First-principles data

Ge4PbC3 [P3m1]; PET-OMAD-S (machine-learned potential); volume 16.1 Å3/atom
Mg2Cd2SSeTe2 [Pmm2, No. 25]; PET-OMat-S (machine-learned potential) (remark: without LO-TO splitting); ω_max(Γ) 291 cm⁻¹
Mn3Fe8Co [R32, No. 155]; PET-OMat-S (machine-learned potential); lowest optical phonon frequency at Γ (imaginary shown as negative) 144.6 cm⁻¹
Rb2NiF6 [Fm-3m, No. 225]; PBE; volume 17.8 Å3/atom; vs observed: volume = 16.83 Å³/atom (diffraction)
anatase (TiO2); GW (G₀W₀@PBE); theoretical band gap 3.58 eV; vs observed: band gap = 3.2 eV (anatase)
BiTaTe4 [P-6m2, No. 187]; rev-vdW-DF2; volume 31.4 Å3/atom
ScGa2AlO6 [R3, No. 146], +0.5% [11-20] uniaxial strain; PBE; volume 10.2 Å3/atom
YBaCuFeO5 [P4mm, No. 99]; rSCAN; mean density of states in a window of roughly ±0.2 eV centred on E_F 0.106 states/eV per atom; spin polarisation near the Fermi level 22.64 %; highest spin magnetic moment among all atomic sites 3.598 μ_B
M'-YTaO4 [P2/c, No. 13]; PBE; volume 12.5 Å3/atom; vs observed: volume = 12.21 Å³/atom (diffraction)
InGaSSe, two-dimensional (2D) nanosheet, uniaxial strain of +1.2% in the sheet plane, transverse to the shortest primitive vector; HSE06@PBE (remark: doubtful); E_vac − E_CBM 4.50 eV
Cs2PtGe2 [P-3m1, No. 164]; PET-OMAD-S (machine-learned potential) (remark: without LO-TO splitting); ω_max(Γ) 392 cm⁻¹
BaSrHfTiO6 [P4/nmm, No. 129]; r2SCAN (remark: doubtful); m_e* 0.73 mₑ
LiAg2Al [Pm-3m, No. 221]; PET-MAD-S 1.6 (machine-learned potential); K_0 72 GPa
4H-SiC [P63mc], at 8 GPa; GFN1-xTB (tight binding); theoretical band gap 2.41 eV; vs observed: SiC (4H, P63mc) at ambient pressure: band gap = 3.2 eV (indirect)
Cd5S3Se2 [I-4m2]; PBEsol; m_e* 0.08 mₑ
rutile-type NiF2; CHGNet 0.3.0 (machine-learned potential); K_0 69 GPa; vs observed: bulk modulus = 119.7 GPa (single crystal, Voigt-Reuss-Hill average of measured single-crystal constants)
FePt2Li [P4/mmm, No. 123]; WC (remark: not the ground state); mean density of states in a window of roughly ±0.2 eV centred on E_F 0.751 states/eV per atom; average electron speed at the Fermi level 3.620 10⁵ m/s; spin polarisation near the Fermi level -50.87 %; highest spin magnetic moment among all atomic sites 3.145 μ_B
stishovite (SiO2); AM05; ΔE_f -2.75 eV per atom; vs observed: formation enthalpy = -3.0207 eV/atom (stishovite, 298 K)
ScBi2SbTe6 [R3m, No. 160]; PBE+D3(BJ); a 4.268 Å; c-axis lattice parameter 60.60 Å; D_calc 7.034 g cm⁻³; ⟨d_NN⟩ 3.010 Å
PtPd2NiSi4 [Pm, No. 6]; MACE-MPA-0 (machine-learned potential); ΔE_f -0.56 eV per atom
ScVBr6 [P-31m], +1% uniaxial strain along [1-100]; rVV10; magnetic moment 0.25 μ_B/atom
MgZnO2 [Pmn21], +0.5% biaxial strain in the (001) plane; rigid-ion Morse (force field); volume 12.4 Å3/atom
In6Sn [C2/m], -1.5% biaxial strain in the (001) plane; PBE (remark: doubtful: the k-mesh, or the interpolation on it, may be too coarse); mean density of states in a window of roughly ±0.2 eV centred on E_F 0.442 states/eV per atom
ZrWSiN [R3m, No. 160]; PBE; mean density of states in a window of roughly ±0.2 eV centred on E_F 0.611 states/eV per atom; average electron speed at the Fermi level 3.534 10⁵ m/s
ordered VSe1.5Te0.5, two-dimensional (2D) nanosheet; PBE; a 3.406 Å; cell parameter along the b axis 5.888 Å; ⟨d_NN⟩ 2.536 Å; distance between the outermost atomic planes 3.444 Å; shortest Te nearest-neighbour distance 2.721 Å; longest center-to-vertex distance in the Te coordination polyhedron 2.722 Å
MnZn [Pm-3m, No. 221], under biaxial strain of -1% in the (110) plane; r2SCAN; mean density of states in a window of roughly ±0.2 eV centred on E_F 0.491 states/eV per atom; average electron speed at the Fermi level 6.140 10⁵ m/s; spin polarisation near the Fermi level -41.91 %; highest spin magnetic moment among all atomic sites 3.846 μ_B; vs observed: unstrained Mn0.50Zn0.50 (alloy, β1, CsCl type, Pm-3m): ordered moment = 3.4 μB (for Mn, canted, total Mn moment, neutron diffraction)
SnSi3 [P-4m2]; PBEsol; lowest optical phonon frequency at Γ (imaginary shown as negative) 91.78 cm⁻¹
simple cubic Ge; PW91; volume 20.0 Å3/atom; vs observed: Ge (Fd-3m): volume = 22.64 Å³/atom (298 K, diffraction)
LaMnSi2 [Cmcm, No. 63], under biaxial strain of +1% in the (010) plane; PBEsol; mean density of states in a window of roughly ±0.2 eV centred on E_F 0.478 states/eV per atom; spin polarisation near the Fermi level -23.86 %; highest spin magnetic moment among all atomic sites 1.743 μ_B; strain energy per atom 2.618 meV/atom; half-trace of the in-plane stress tensor (compression negative) 2.209 GPa; vs observed: unstrained LaMnSi2 (TbFeSi2 type, Cmcm): ordered moment = 2.07 μB (for Mn, neutron diffraction)
TlInBi2 [P4/mmm]; PBEsol; mean density of states in a window of roughly ±0.2 eV centred on E_F 0.557 states/eV per atom
SrGa2Se4 [Cccm, No. 66]; vdW-DF-cx; m_e* 0.33 mₑ
TiPt3Si4 [Pm]; PET-MAD-S 1.6 (machine-learned potential); ΔE_f -0.61 eV per atom